tetragonal ordered Sn0.25Si0.25Ge0.5 (space group P-4m2) by revPBE → volume per atom 26 Å³/atom
hcp copper (space group P6_3/mmc), (10-10) in-plane biaxial strain of +2.25% by MEAM (force field) → volume per atom 12 Å³/atom [lab value: unstrained Cu (Fm-3m): volume 11.83 Å³/atom (diffraction)]
orthorhombic MnFePt2 (space group Pmmm) by PBE (remark: not the ground state) → volume per atom 14 Å³/atom
In2PAs (space group P-4m2) by PBEsol → volume per atom 27 Å³/atom
Ir2Se3 (space group Pbcn) by PBEsol → volume per atom 18 Å³/atom
orthorhombic lead monoselenide (PbSe) (space group Cmcm) by rev-vdW-DF2 → volume per atom 29 Å³/atom [lab value: PbSe (Fm-3m): volume 28.71 Å³/atom (diffraction)]
tetragonal Sr2SnNbO6 (space group P4/mmm) by r2SCAN+rVV10 → volume per atom 13 Å³/atom
LaBiGa2O6 (space group P4/mmm), at 12 GPa by PET-OMat-S (machine-learned potential) → volume per atom 11 Å³/atom
tetragonal vanadium(IV) oxide (VO2) (space group I4_1/amd) by SevenNet-l3i5 (machine-learned potential) → volume per atom 11 Å³/atom [lab value: VO2 (P21/c): volume 9.79 Å³/atom (diffraction)]
CoPt2NiAl4 (space group I4mm) by SevenNet-l3i5 (machine-learned potential) → volume per atom 13 Å³/atom
HfPdTi (space group Pnma), at 10 GPa by r2SCAN+D3(BJ) → volume per atom 17 Å³/atom
monoclinic Sn2HfGeSi2N8 (space group Pm), (001) in-plane biaxial strain of +0.8% by LDA → volume per atom 13 Å³/atom
YGa2N3 (space group P-3m1) by PET-MAD-S 1.6 (machine-learned potential) → volume per atom 11 Å³/atom
tetragonal zirconium oxide sulfide, ε_[110] = -2%, uniaxial by PBE → volume per atom 14 Å³/atom [lab value: unstrained ZrOS (P213): volume 15.40 Å³/atom (diffraction)]
monoclinic titanium orthosilicate (TiSiO4) (space group C2) by rigid-ion Morse (force field) → volume per atom 19 Å³/atom
trigonal AgInAsCl (space group P3m1) by r2SCAN+rVV10 → volume per atom 28 Å³/atom
trigonal TaNbCN (space group P3m1), under an applied pressure of 7.5 GPa by PBEsol → volume per atom 10 Å³/atom
WMoN2 (space group Imm2), +1.6% biaxial strain in the (010) plane by r2SCAN → volume per atom 10 Å³/atom
orthorhombic GaAl2B3N6 (space group Amm2) by PBE+D3(BJ) → volume per atom 11 Å³/atom
BiSb3Se4Te2 (space group Pm), +3% biaxial strain in the (001) plane by PBE+D3 → volume per atom 31 Å³/atom
hexagonal ordered Sc0.5In0.5N (space group P-6m2), ε_[0001] = +2.4%, uniaxial by PBEsol → volume per atom 14 Å³/atom
trigonal ordered Sn0.25Ge0.125Si0.625 (space group P3m1) by r2SCAN+rVV10 → volume per atom 24 Å³/atom
cubic lead hafnium oxide (space group Pm-3m), initial space group: Pm-3m by PBE+rVV10L → volume per atom 14 Å³/atom [lab value: PbHfO3 (Pbam): volume 13.97 Å³/atom (diffraction)]
rhombohedral Bi (space group R-3m), -1.5% uniaxial strain along [1-100] by PBEsol → volume per atom 34 Å³/atom [lab value: unstrained Bi (R-3m): volume 35.38 Å³/atom (diffraction)]
trigonal NiAuSn2 (space group P-3m1) by PBEsol → volume per atom 19 Å³/atom
monoclinic Bi4AsO4I (space group C2/m), ε_[001] = +1.5%, uniaxial by PBEsol → volume per atom 20 Å³/atom
CaBi3 (space group Pm-3m) by PW91 → volume per atom 31 Å³/atom
cubic AgPd2Sn (space group F-43m) by SCAN → volume per atom 17 Å³/atom
monoclinic AlGaSe3 (space group C2/m) by PBE → volume per atom 24 Å³/atom
orthorhombic calcium titanium trioxide (CaTiO3) (space group Amm2) by PBE → volume per atom 12 Å³/atom [lab value: CaTiO3 (Pnma): volume 11.18 Å³/atom (diffraction)]
cubic YSn3 (space group Pm-3m) by r2SCAN → volume per atom 26 Å³/atom
trigonal Zr2Mo3C3Sn2 (space group P3m1), under an applied pressure of 12 GPa by PBE → volume per atom 17 Å³/atom